| Crystal | Space group | System | Theory | Result | lab value |
|---|---|---|---|---|---|
| TmMn3FeC | P6/mmm | - | DFT-PBE | lattice constant a 5.072 Å; lattice constant c 6.790 Å | - |
| MoCrSi2 | P2_1 | - | DFT-PBEsol | lattice constant a 4.705 Å; lattice constant b 4.717 Å; lattice constant c 4.706 Å; density 6.492 g/cm³; mean distance to the nearest neighbour 2.362 Å; β of the conventional cell 90.70 ° | - |
| monoclinic ZrO2 | P2_1/c | +1% strain applied along the [001] axis | DFT (LDA) | lattice constant a 5.096 Å; lattice constant b 5.170 Å; lattice constant c 5.296 Å; density 5.951 g/cm³; mean distance to the nearest neighbour 2.072 Å; shortest distance from Zr to its first shell of neighbours 2.039 Å | ZrO2 (P21/c): a = 5.147, b = 5.204, c = 5.313 Å (X-ray powder diffraction, on the paper's own axes); unstrained ZrO2 (monoclinic, P21/c): density = 5.73 g/cm³ (free from Hf) |
| Au2P3 | C2/m | -1.6% strain applied along the [010] axis | DFT-PBEsol | lattice constant a 5.859 Å; lattice constant b 14.30 Å; lattice constant c 4.725 Å; density 8.643 g/cm³; mean distance to the nearest neighbour 2.257 Å; shortest distance from Au to its first shell of neighbours 2.332 Å | Au2P3 (C2/m): a = 5.863, b = 14.439, c = 4.674 Å (X-ray diffraction, on the paper's own axes) |
| Cs2Pb2BrCl5 | I4/mmm | - | DFT-r2SCAN | lattice constant a 8.014 Å; lattice constant c 11.62 Å; density 4.173 g/cm³; mean distance to the nearest neighbour 3.083 Å | - |
| TiTaRuCo5 | Pmm2 | - | DFT-PBEsol | lattice constant a 3.604 Å; lattice constant b 3.614 Å; lattice constant c 7.213 Å; density 11.04 g/cm³; mean distance to the nearest neighbour 2.516 Å | - |
| K4NaCl5 | R-3m | -1.2% biaxial strain in the (0001) plane | DFT-PBE | lattice constant a 4.353 Å; lattice constant c 54.88 Å; density 1.972 g/cm³; mean distance to the nearest neighbour 3.090 Å; shortest distance from K to its first shell of neighbours 3.151 Å; longest distance from K to its first shell of neighbours 3.152 Å | - |
| GeSi2O6 | C222 | +0.5% uniaxial strain along [010] | DFT-PBE | lattice constant a 5.194 Å; lattice constant b 9.187 Å; lattice constant c 5.709 Å; density 2.740 g/cm³; mean distance to the nearest neighbour 1.648 Å; shortest distance from O to its first shell of neighbours 1.630 Å | - |
| TaNbMo4P6 | Cm | - | DFT-r2SCAN | lattice constant a 11.31 Å; lattice constant b 6.448 Å; lattice constant c 5.661 Å; density 7.835 g/cm³; mean distance to the nearest neighbour 2.467 Å; β of the conventional cell 120.0 ° | - |
| NbW2MoS8 | Pmm2 | - | PBE+D3(BJ) | lattice constant a 3.193 Å; lattice constant b 11.97 Å; lattice constant c 5.537 Å; density 6.378 g/cm³; mean distance to the nearest neighbour 2.411 Å; shortest distance from Mo to its first shell of neighbours 2.410 Å | - |
| Zr2HfO6 | I4/mmm | at 4.5 GPa | DFT-r2SCAN | lattice constant a 3.567 Å; lattice constant c 15.14 Å; density 7.881 g/cm³; mean distance to the nearest neighbour 2.181 Å; shortest distance from Zr to its first shell of neighbours 2.188 Å; longest distance from Zr to its first shell of neighbours 2.190 Å | - |
| Gd2Mn12Co5 | R-3m | - | PBE+U | lattice constant a 8.596 Å; lattice constant c 11.85 Å | - |